{"formula": "Cu4Hg2SiGeS4Se4", "sg": "P1", "xc": "HSE06", "volume [Å³ per atom]": 21.4}
{"formula": "orthorhombic Sc2Se3 (scandium selenide)", "sg": "Fddd, no. 70", "case": "-1% equibiaxial strain in (001)", "xc": "SG4", "volume [Å³ per atom]": 22.8}
{"formula": "cubic V-Al compound V3Al", "sg": "Pm-3n, no. 223", "xc": "HSE06", "volume [Å³ per atom]": 13.4}
{"formula": "orthorhombic Fe-Pt-Mn compound FePt2Mn", "sg": "Pmmm, no. 47", "xc": "PBEsol", "remark": "not the ground state", "energy of formation [eV per atom]": -0.20}
{"formula": "tetragonal Ca-Ir-Zn-Sn compound Ca2Ir4ZnSn3", "sg": "P-4m2, no. 115", "xc": "PBEsol", "bulk modulus [GPa]": 121}
{"formula": "tetragonal RhPdAs (rhodium palladium arsenide)", "sg": "P4/nmm, no. 129", "xc": "PET-OMat-S (machine-learned potential)", "volume [Å³ per atom]": 15.9}
{"formula": "tetragonal SnAl4GeTe2", "sg": "I-4, no. 82", "case": "-1.2% uniaxial deformation along [110]", "xc": "HSE06", "theoretical band gap [eV]": 1.47}
{"formula": "tetragonal CrSeO6", "sg": "P4/mmm, no. 123", "xc": "r²SCAN", "density of states within about 0.2 eV of the Fermi level [states/eV per atom]": 0.459}
{"formula": "rhombohedral CsBrF6", "sg": "R-3m, no. 166", "lab value": "CsBrF6 (R-3): volume = 17.48 Å³/atom (diffraction)", "xc": "HSE06", "remark": "doubtful: two programs disagree under PBEsol", "volume [Å³ per atom]": 19.9}
{"formula": "tetragonal Nb-Co compound Nb5Co2", "sg": "I4/mmm, no. 139", "xc": "MACE-MPA-0 (machine-learned potential)", "shear modulus (Hill average) [GPa]": 50.16, "Young's modulus (Hill average) [GPa]": 139.1, "elastic constant C11 [GPa]": 284.9, "elastic constant C12 [GPa]": 169.7, "elastic constant C13 [GPa]": 150.1, "elastic constant C33 [GPa]": 326.0}
{"formula": "tetragonal Pd-Pt-Al compound Pd2Pt2Al", "sg": "I4/mmm, no. 139", "xc": "EAM (force field)", "remark": "doubtful: it relaxed to a cell whose proportions differ from the given one's by over 8%", "volume [Å³ per atom]": 15.2}
{"formula": "orthorhombic SnY4PTe2", "sg": "Imma, no. 74", "case": "ordered C2/m structure with 46% unlike-atom pairs", "xc": "r²SCAN+SOC", "theoretical band gap [eV]": 0.00}
{"formula": "tetragonal Sc-Zn-Au-Ag compound Sc4ZnAuAg6", "sg": "I4mm, no. 107", "xc": "r²SCAN", "density [g/cm³]": 8.239, "mean distance to the nearest neighbour [Å]": 2.860, "lattice constant a [Å]": 4.968, "lattice constant c [Å]": 17.79, "mean distance from the Zn site to its 10 nearest neighbours [Å]": 2.897}
{"formula": "MgZnV2O6", "sg": "Amm2", "case": "spins up-up-down", "xc": "r²SCAN", "largest spin moment on one atom [μB]": 1.033, "energy relative to the parallel start [meV per V atom]": 0.102}
{"formula": "tetragonal Pb3Mg2S5 (lead magnesium sulfide)", "sg": "I4/mmm, no. 139", "xc": "PBEsol", "volume [Å³ per atom]": 22.9}
{"formula": "hexagonal Co-Ni compound Co7Ni", "sg": "P-6m2, no. 187", "case": "at the lattice parameters of Co7Pd", "xc": "r²SCAN", "net moment [μB per atom]": 1.67}
{"formula": "TlCuGa2Te4", "sg": "I-42m", "xc": "PET-OMat-S (machine-learned potential)", "volume [Å³ per atom]": 34.0}
{"formula": "orthorhombic Ba3ZrTi2O9 (barium zirconium titanium oxide)", "sg": "Pmm2, no. 25", "case": "6 GPa", "xc": "HSE06", "theoretical band gap [eV]": 3.63}
{"formula": "tetragonal GeO2", "case": "+0.5% uniaxial deformation along [100]", "lab value": "unstrained GeO2 (P42/mnm): volume = 9.23 Å³/atom (diffraction)", "xc": "r²SCAN", "volume [Å³ per atom]": 9.4}
{"formula": "cubic Ba2WGaO6 (barium tungsten gallium oxide)", "sg": "Fm-3m, no. 225", "xc": "rSCAN", "volume [Å³ per atom]": 12.9}
{"formula": "orthorhombic Eu-Zn-In compound EuZnIn", "sg": "Imm2, no. 44", "case": "biaxially strained by +1.6% in the (001) plane, cell otherwise fixed", "xc": "PBEsol", "mean distance to the nearest neighbour [Å]": 2.929, "shortest distance from In to its first shell of neighbours [Å]": 2.759, "longest distance from In to its first shell of neighbours [Å]": 3.448}
{"formula": "tetragonal TaNbSe (tantalum niobium selenide)", "sg": "P4mm, no. 99", "xc": "r²SCAN+D3(BJ)", "volume [Å³ per atom]": 18.7}
{"formula": "tetragonal PbHgZnTe3 (lead mercury zinc telluride)", "sg": "I4mm, no. 107", "case": "1 GPa", "xc": "PET-MAD-S 1.6 (machine-learned potential)", "volume [Å³ per atom]": 28.6}
{"formula": "rhombohedral ZnS2C2Se6F6", "sg": "R-3, no. 148", "case": "4 GPa", "xc": "rev-vdW-DF2", "density of states within about 0.4 eV of the Fermi level [states/eV per atom]": 0.161}